DFT results

rhombohedral CeSnO$_{4}$ (R$\bar{3}$m) (m/n superlattice, m = 1, n = 1) was studied in DFT (PBEsol), where its VRH shear modulus G equals 63.62 GPa, its Young's modulus (Voigt–Reuss–Hill average) equals 172.0 GPa, its ν$_{H}$ equals 0.352, its polycrystalline longitudinal sound velocity equals 6.147 km/s, its shear sound speed (polycrystalline) equals 2.939 km/s and its θ$_{D}$ from elastic constants equals 428.3 K.
Within MACE-MPA-0 (machine-learned potential), VCrPt2 (P4/mmm) (1 + 1 superlattice) is found to have a VRH shear modulus G of 117.5 GPa, a Young's modulus (Voigt–Reuss–Hill average) of 292.4 GPa, a C11 of 349.5 GPa, a C12 of 75.60 GPa, a C13 of 128.8 GPa and a C33 of 355.3 GPa.
Within PET-OMat-S (machine-learned potential), CdY3Al2 (P4/mmm) is found to have a VRH shear modulus G of 30.34 GPa, a Young's modulus (Voigt–Reuss–Hill average) of 78.03 GPa, a C11 of 75.43 GPa, a C12 of 51.65 GPa, a C13 of 54.07 GPa and a C33 of 76.07 GPa.
Experiment gives ZnO (P63mc) a shear modulus of 44.2 GPa, a Young's modulus of 123 GPa (298 K, isotropic average from single-crystal elastic constants), a C11 of 209.7 GPa (zincite, single crystal, 298 K), a C12 of 120 GPa (zincite, single crystal, 298 K), a C13 of 105.1 GPa (zincite, single crystal, 298 K) and a C33 of 210.9 GPa (single crystal, 300 K). Within DFT-LDA, zinc oxide is found to have a VRH shear modulus G of 40.27 GPa, a Young's modulus (Voigt–Reuss–Hill average) of 111.3 GPa, a C11 of 214.3 GPa, a C12 of 136.3 GPa, a C13 of 121.9 GPa and a C33 of 233.4 GPa.